NbSe2Br2 (P-1): theory against experiment

### Volume
| source | value | notes |
|---|---|---|
| rVV10 | 26.61 Å³/atom | calculated |
| r2SCAN+D3(BJ)-ATM | 26.38 Å³/atom | calculated |
| PET-OMat-S+D3(BJ) (machine-learned potential) | 25.29 Å³/atom | calculated |
| HSE06+D3 | 24.48 Å³/atom | calculated |
| r2SCAN+D3(BJ) | 26.08 Å³/atom | calculated |
| SevenNet-l3i5+D3(BJ) (machine-learned potential) | 25.65 Å³/atom | calculated |
| rev-vdW-DF2 | 26.47 Å³/atom | calculated |
| r2SCAN+rVV10 | 26.1 Å³/atom | calculated |
| HSE06+D3(BJ) | 24.48 Å³/atom | calculated |
| PBE+D3(BJ) | 25.34 Å³/atom | calculated |
| vdW-DF-cx | 25.62 Å³/atom | calculated |
| r2SCAN+D4 | 26.55 Å³/atom | calculated |
| DFT-PBE | 30.96 Å³/atom | calculated |
| expt. | 26.08 Å³/atom | diffraction |
| expt. | 26.08 Å³/atom | 293 K, diffraction |